Calculated properties

According to DFT (PBEsol), InAgO [Cmme] (remark: doubtful: it includes the strain energy of another functional's geometry) has a formation energy per atom of -0.28 eV/atom.
At the WC level, TiAg [Pm-3m] shows a magnetic moment of 0.52 μB/atom.
According to rVV10, AlCu [R-3m] (+2.4% uniaxial strain along [0001]) (remark: doubtful) has a stress along the uniaxial loading direction (positive for tension) of 5.038 GPa.
At the DFT (PBEsol) level, ordered Hf0.5Ti0.5C [P4/mmm] (remark: without LO-TO splitting) shows a maximum zone-center phonon frequency (no LO-TO splitting) of 653 cm^-1.
According to DFT (PBEsol), beta-quartz SiO2 (+1% biaxial strain in the (0001) plane) has a relative change in the (0001) interplanar spacing of -1.211 %.
At the vdW-DF-cx level, cubic CsSnBr3 [Pm-3m] shows a Hill shear modulus of 9.98 GPa, a polycrystalline Young's modulus (Hill) of 26.00 GPa, an elastic stiffness coefficient c11 of 53.56 GPa, an elastic stiffness coefficient c12 of 6.27 GPa and an elastic stiffness coefficient c44 of 5.10 GPa.
At the DFT (PBE) level, CsPbBr2I [Amm2] shows a calculated minimum direct band gap of 1.464 eV.
At the PET-OMAD-S (machine-learned potential) level, Ba2BiTaO6 [C2/m] shows a cell volume per atom of 15.6 Å³/atom.
At the MACE-MPA-0 (machine-learned potential) level, Cd2Zn2S3Se [P3m1] shows a Hill shear modulus of 18.75 GPa, a polycrystalline Young's modulus (Hill) of 50.35 GPa, an elastic stiffness coefficient c11 of 78.73 GPa, an elastic stiffness coefficient c12 of 40.78 GPa, an elastic stiffness coefficient c13 of 34.78 GPa and an elastic stiffness coefficient c33 of 104.3 GPa.
According to AM05+U, MgCu2VO4 [P-6m2] (remark: doubtful) has a N(E) within ~0.2 eV of EF of 0.107 states/eV per atom.
At the DFT (PBE) level, ordered TlBr0.5I0.5 [P4/mmm] shows a cell volume per atom of 36.3 Å³/atom.
According to DFT (PBEsol), CaTaTe3 [P63/mmc] has a cell volume per atom of 29.1 Å³/atom.
At the DFT (PBEsol) level, Mn3WP2As2 [Pm] (+1.2% biaxial strain in the (001) plane) shows a largest As–ligand distance in the first coordination shell of 2.780 Å and a relative change in the (001) interplanar spacing of -0.959 %.
At the SevenNet-l3i5 (machine-learned potential) level, Zn3SeTe2 [Cmc21] shows a cell volume per atom of 27.6 Å³/atom.
According to DFT (PBE), SrPtSb [P-6m2] (on the lattice of BaPtSb) (remark: without LO-TO splitting) has a maximum zone-center phonon frequency (no LO-TO splitting) of 164 cm^-1.
As measured, unstrained Rh (Fm-3m) has a volume of 13.75 Å³/atom (diffraction). At the PET-OMAD-S (machine-learned potential) level, hexagonal close-packed Rh (+0.5% uniaxial strain along [0001]) shows a cell volume per atom of 13.5 Å³/atom.
According to DFT (PBEsol), In2AlSbAs2 [P3m1] (+1.6% biaxial strain in the (0001) plane) (remark: without LO-TO splitting) has a maximum zone-center phonon frequency (no LO-TO splitting) of 338 cm^-1.
According to DFT (LDA), ZnHgAsBr [P3m1] has a cell volume per atom of 26.1 Å³/atom.
According to SevenNet-l3i5 (machine-learned potential), ordered Ta0.5Nb0.5N [Ama2] has a speed of sound (shear waves, polycrystal) of 4.077 km/s and a θD from the mean sound velocity of 606.2 K.
At the DFT (r2SCAN) level, Sr2AuP [Cmcm] shows a density ρ of 5.328 g cm⁻³, a mean nearest-neighbor separation of 3.037 Å, an a of 4.278 Å, a unit-cell edge length b of 20.04 Å, a c lattice constant of 5.863 Å and a P-site bond length averaged over the 6 nearest neighbours of 2.991 Å.
According to rev-vdW-DF2, CdSiP2 [R3m] (on the lattice of PbSiP2) has a mean nearest-neighbor separation of 2.323 Å and a Cd-site bond length averaged over the 3 nearest neighbours of 2.455 Å.
At the SevenNet-l3i5 (machine-learned potential) level, ordered Pd2Ge0.5Si0.5 [Pmc21] shows a min. optical phonon freq. at Γ (imag. as negative) of 45.94 cm^-1.
At the DFT (PBEsol) level, Be2Cd3S4Te [I-4m2] shows a calculated band-gap energy of 0.37 eV.
At the GLLB-SC level, Pb3GeO4 [Cm] (at 3 GPa) (remark: doubtful) shows a direction-averaged hole mass mh (harmonic mean) of 1.013 m₀.
At the DFT (LDA) level, a sheet of Sb4S3SeTe2 (+2% uniaxial strain along a shortest lattice vector) (remark: doubtful) shows an electron affinity (EA) of 4.78 eV.
At the TPSS level, a 2D slab of BiPS3 shows an electron affinity (EA) of 4.78 eV.
According to DFT (PBEsol), SnGeTi2O8 [Pmmm] (+0.8% uniaxial strain along [001]) has a direction-averaged hole mass mh (harmonic mean) of 1.683 m₀, an energy difference ΔE with respect to the unstrained lattice of 0.859 meV atom⁻¹ and a stress along the uniaxial loading direction (positive for tension) of 3.123 GPa.
At the DFT (PBE) level, TaNbFe4In2 [R-3m] shows a cell volume per atom of 14.4 Å³/atom.
At the MACE-MPA-0+D3(BJ) (machine-learned potential) level, ordered MoS0.5Se1.5 [P-6m2] (-0.5% biaxial strain in the (0001) plane) shows an energy difference ΔE with respect to the unstrained lattice of 0.761 meV atom⁻¹ and a direction-averaged in-plane stress σip (positive for tension) of -1.260 GPa.
At the revPBE level, PbSi2 [P3m1] shows a N(E) within ~0.4 eV of EF of 0.211 states/eV per atom.
At the DFT (PBE) level, ZrWMo2N4 [P-3m1] (-2.4% biaxial strain in the (0001) plane) shows an a of 2.836 Å, a c lattice constant of 11.75 Å, a density ρ of 10.61 g cm⁻³, a mean nearest-neighbor separation of 2.167 Å, a minimum distance from Mo to its nearest neighbors of 2.135 Å and a largest Mo–ligand distance in the first coordination shell of 2.206 Å.
As measured, K2SiF6 (Fm-3m) has a formation enthalpy of -2956 kJ/mol, or -3.4041 eV/atom (298 K). According to PBEsol+D3, cubic K2SiF6 [Fm-3m] has a formation energy per atom of -3.37 eV/atom.